Formula & Space group & experiment & Functional & Remark & Volume [Å³ per atom] \\
\hline
InW & Pm-3m, cubic & - & r2SCAN & - & 18 \\
MoRu & Pm-3m, cubic & - & PBE & - & 15 \\
CsBiRe2O8 & P-3m1, trigonal & - & LDA & - & 20 \\
Au2PdBi & P4/mmm, tetragonal & - & PET-MAD-S 1.6 (machine-learned potential) & - & 19 \\
ScInO3 & R3c, rhombohedral & - & r2SCAN & - & 12 \\
alpha-PtO2 & P-3m1, trigonal & - & r2SCAN+D3(BJ) & - & 12 \\
NbWReS6 & Cm, monoclinic & - & PBE+D3(BJ) & - & 17 \\
PtAu & P4/mmm & - & EAM (force field) & doubtful: it relaxed to a cell whose proportions differ from the given one's by over 8% & 16 \\
CSi3 & P21/m & - & PBEsol & - & 15 \\
CsKAgSbCl6 & F-43m, cubic & - & PBEsol & - & 29 \\
CoPd & P-3m1, trigonal & - & MEAM (force field) & - & 13 \\
HfO2 & P42/nmc & HfO2 (P21/c): volume = 11.53 Å³/atom (diffraction) & PET-OMat-S (machine-learned potential) & - & 11 \\